PBE run on EuGe2 (europium digermanide) (P6/mmm), +3% biaxial strain in the (0001) plane finished: Fermi-surface average of vF = 5.997 10⁵ m/s, max. atomic spin moment ms = 7.013 Bohr magnetons
r2SCAN run on BiGaS2Te (Imm2) finished: CBM effective mass = 0.78 m_0
LDA run on Sc2ZrAs2Se2 (Pmmm) finished: lattice constant a = 5.281 angstrom, lattice parameter b = 5.294 angstrom, unit-cell parameter c = 5.309 angstrom, theoretical density = 5.470 g/cc, mean nearest-neighbor separation = 2.642 angstrom, minimum first-shell coordination distance d_min of Sc = 2.641 angstrom
PBE run on PbTi2SnO6 (P4/mmm) finished: calculated band-gap energy = 1.3 eV
LDA run on Hf2S (dihafnium sulfide) (P63/mmc), at 4 GPa (remark: doubtful: the average over energy may be far from the value at the Fermi level itself, and can even change the other way) finished: D(E) averaged from about 0.2 eV below to about 0.2 eV above EF = 0.413 states/eV per atom
PBE run on Fe4Zn13Si4 (F-43m) finished: net magnetic moment μ = 0.0 μB/atom
SevenNet-l3i5 (machine-learned potential) run on rutile SnO2 (P42/mnm), +0.75% uniaxial strain along [100] finished: strain energy = 0.242 meV atom⁻¹, uniaxial normal stress (compression negative) = 0.823 GPa
PBE run on ZrNb2TaSi8 (C222) finished: D(E) averaged from about 0.4 eV below to about 0.4 eV above EF = 0.303 states/eV per atom
PET-OMat-S (machine-learned potential) run on Zn5STe4 (I4/mmm) (remark: without LO-TO splitting) finished: highest Γ-point phonon frequency = 284 cm⁻¹
HSE06@PBE run on GaAl3As4 (Pm), +2.25% shear strain between [001] and [100] finished: calculated Eg^dir = 1.719 eV; vs lab value: unstrained Ga0.25Al0.75As (alloy, F-43m): smallest direct gap = 2.42 eV (300 K, Schottky barrier photoresponse)
rev-vdW-DF2 run on cinnabar-type mercury selenide, on the lattice of HgS finished: calculated band-gap energy = 0.5 eV; vs lab value: unstrained HgSe (F-43m): band gap = 0.0 eV (zero-gap material)
LDA run on Sn4SeTe3 (C2/m) finished: V/N = 30 Å³ per atom
PET-OMat-S (machine-learned potential) run on wurtzite indium arsenide, +1% biaxial strain in the (11-20) plane finished: V/N = 30 Å³ per atom; vs lab value: unstrained InAs (F-43m): volume = 27.79 Å³/atom (diffraction)
PBEsol run on TaNb3O8 (Cmmm) finished: lowest optical-branch frequency at the BZ center (negative for an imaginary mode) = 102.9 cm⁻¹
PBE+D3(BJ) run on SnMgO2 (P4mm) finished: CBM effective mass = 0.51 m_0
PBEsol run on zinc-blende ZnS (remark: without LO-TO splitting) finished: highest Γ-point phonon frequency = 281 cm⁻¹; vs lab value: highest zone-centre phonon = 277 cm⁻¹ (Raman scattering at room temperature)